Computed values

Task: estimate the HSE06 result for Mg3Y4Fe2 [P2/m] (remark: doubtful: it relaxed to a cell whose proportions differ from the given one's by over 8%).
Answer: volume per atom 25.5 Å^3/atom

Q: What does PBEsol give for Mn2Al2Si (manganese aluminum silicide) [No. 164]?
A: The volume per atom is 13.8 Å^3/atom.

Q: What does r2SCAN give for AsGeSc4Te2 [No. 10]?
A: The volume per atom is 23.1 Å^3/atom.

Task: estimate the PBEsol result for Tl2PdSe2 (thallium palladium selenide) [No. 71].
Answer: volume per atom 25.1 Å^3/atom

Task: estimate the r2SCAN result for the Fe-Ga-Al compound FeGaAl [No. 131] (remark: not the ground state).
Answer: volume per atom 15.3 Å^3/atom

Task: estimate the r2SCAN result for BiC2P3Y8 [No. 38].
Answer: volume per atom 23.4 Å^3/atom

Task: estimate the PBEsol result for AgAlTe2 (silver aluminum telluride) [No. 38].
Answer: volume per atom 30.3 Å^3/atom
In the lab, AgAlTe2 (I-42d) shows a volume of 29.31 Å³/atom (diffraction).

Q: What does HSE06 give for chalcopyrite BCuSe2 (ε_biax = +1% in the (100) plane)?
A: The volume per atom is 17.1 Å^3/atom.

Q: What does HSE03 give for the Co-Pt-Ni compound Co2Pt2Ni3 [No. 12] (under uniaxial strain of +0.8% in the [010] direction)?
A: The volume per atom is 12.8 Å^3/atom.

Task: estimate the MACE-MPA-0 (machine-learned potential) result for Ca2AgGe2 (calcium silver germanide) [No. 12].
Answer: volume per atom 23.4 Å^3/atom

Q: What does WC give for V2Cu [Fmmm]?
A: The volume per atom is 12.5 Å^3/atom.

Q: What does r2SCAN give for Hf8NiCo3 [P4/mmm]?
A: The volume per atom is 17.8 Å^3/atom.

Q: What does r²SCAN+D3(BJ) give for BaPtO3 (barium platinum oxide) [No. 182]?
A: The volume per atom is 17.2 Å^3/atom.

Task: estimate the PBEsol result for BaMn3O4 [Cmmm].
Answer: volume per atom 14.5 Å^3/atom

Task: estimate the B3PW91 result for Cd2MgSSe2 [No. 44].
Answer: volume per atom 27.0 Å^3/atom

Q: What does r2SCAN give for Ir8Ni [I4/mmm] (+1% biaxial strain in the (110) plane)?
A: The volume per atom is 14.1 Å^3/atom.

Q: What does PBEsol give for CaCu2Se3SiTe [No. 38] (ordered Cm structure with 41% unlike-atom pairs)?
A: The volume per atom is 23.7 Å^3/atom.

Task: estimate the HSE06 result for Na5LiSbAs [R3m].
Answer: volume per atom 26.0 Å^3/atom

Q: What does r2SCAN give for PtCu3Al6 [P3m1]?
A: The volume per atom is 15.0 Å^3/atom.

Task: estimate the r2SCAN result for the Sc-Pt-Cu-Sn compound ScPtCuSn [No. 216].
Answer: volume per atom 17.0 Å^3/atom

Task: estimate the PBEsol result for the Ba-Y-Cu-Ga compound BaYCu2Ga2 [No. 164] (under uniaxial strain of +2.4% in the [1-100] direction).
Answer: volume per atom 22.2 Å^3/atom

Task: estimate the r2SCAN result for the Ni-Ag-In-Bi compound Ni2Ag2In5Bi [No. 156] (ε_biax = -1.5% in the (0001) plane).
Answer: volume per atom 20.9 Å^3/atom

Q: What does PET-OMat-S+D3(BJ) (machine-learned potential) give for C8H10N2O3 [No. 9] (under 2 GPa)?
A: The volume per atom is 8.3 Å^3/atom.
Experiment gives C8H10N2O3 (Cc) at ambient pressure a volume of 10.17 Å³/atom (223 K, diffraction).

Q: What does N12 give for TiNi2Pt [P4/mmm] (+1.5% biaxial strain in the (001) plane)?
A: The volume per atom is 12.7 Å^3/atom.

Task: estimate the PET-OMat-S (machine-learned potential) result for CoNiW2P4 [P-3m1] (at 4.5 GPa).
Answer: volume per atom 13.1 Å^3/atom

Q: What does PBEsol give for the Ni-Au-Zn compound Ni2AuZn [No. 123]?
A: The volume per atom is 12.7 Å^3/atom.

Task: estimate the LDA result for the Ta-Ru-Au compound TaRu4Au [No. 216].
Answer: volume per atom 14.8 Å^3/atom

Task: estimate the PBEsol result for the Ta-Ag-Cu compound TaAgCu [No. 129].
Answer: volume per atom 15.4 Å^3/atom

Q: What does LDA give for CaCoNiGe2 [I-4m2] (-3% biaxial strain in the (001) plane)?
A: The volume per atom is 15.0 Å^3/atom.

Task: estimate the PET-OMat-S (machine-learned potential) result for Ru6Cd5P (ruthenium cadmium phosphide) [No. 71].
Answer: volume per atom 16.6 Å^3/atom

Q: What does PET-MAD-S 1.6 (machine-learned potential) give for the Ti-Nb-Pd compound TiNbPd8 [No. 83] (under 4 GPa)?
A: The volume per atom is 14.8 Å^3/atom.

Q: What does HSE06 give for TlGaF6 (thallium gallium fluoride) [No. 148] (ε_biax = +1.5% in the (0001) plane)?
A: The volume per atom is 14.6 Å^3/atom.